DFT results

Formula  Space group  Case  Functional  Remark  Result  measured
AlSb  F-43m  (110) surface, 4.4 Å film  PBEsol  -  calculated band gap 1.3 eV  bulk AlSb (sphalerite, F-43m): band gap = 1.6 eV (298 K)
Ga2Ta3  P4/mbm  (100) surface, 13.7 Å film  PBEsol  -  electronic DOS in a window of about ±0.2 eV centered on the Fermi energy 0.580 states/eV per atom  -
BST50 (BaSrTi2O6)  I4mm  -  PBE  -  electron effective mass 0.63 m₀  -
Cr2MnO4  I4_1/amd  -  HSE06  -  calculated largest Eg near the Fermi energy 3.700 eV; calculated ε(lowest unoccupied) − ε(highest occupied) 3.700 eV; maximum spin magnetic moment on a single atom 4.455 Bohr magnetons  Cr2MnO4 (Fd-3m): band gap = 2.5 eV (single crystal, 10 K, optical conductivity onset from reflectivity)
InGa2P3  P3m1  neutral P monovacancy (V_{P}) (next to 4 Ga), 24-site supercell  PBEsol  doubtful: the moment doesn't fit the electron count, so bands are partly filled on this k-mesh  net μ_spin per cell 0.554 Bohr magnetons; maximum spin magnetic moment on a single atom 0.052 Bohr magnetons  -
Mg2Cd2HgS5  R3m  -  PBEsol  -  bulk modulus K 60 GPa  -
chalcopyrite zinc germanium arsenide  -  (110)-oriented surface, 4.1 Å thick layer  optB86b-vdW  -  calculated band gap 1.0 eV  bulk ZnGeAs2 (chalcopyrite, I-42d): band gap = 1.16 eV
KLiSnN2  P-4m2  -  B3LYP  -  calculated largest Eg near the Fermi energy 1.937 eV; calculated ε(lowest unoccupied) − ε(highest occupied) 1.937 eV  -
trigonal selenium  -  -  r2SCAN+D3(BJ)  -  calculated band gap 1.1 eV  band gap = 1.8 eV (298 K)
Pb4SnSe5  R-3m  -  PET-OMAD-S (machine-learned potential)  -  enthalpy of formation -0.5 eV per atom  -
Sb2SeTe2  -  N substituting for Se (6-fold site) in a sheet, 1 in 4  LDA  -  lattice constant a 4.035 Å; b-axis length 7.223 Å; distance between the outermost atomic planes 7.308 Å; mean dopant-site bond length (CN = 6) 2.823 Å; relative change in area per atom -1.258 %  -
calcium hydride fluoride (CaHF)  F-43m  -  PBE  doubtful: it includes the strain energy of another functional's geometry  enthalpy of formation -2.2 eV per atom  -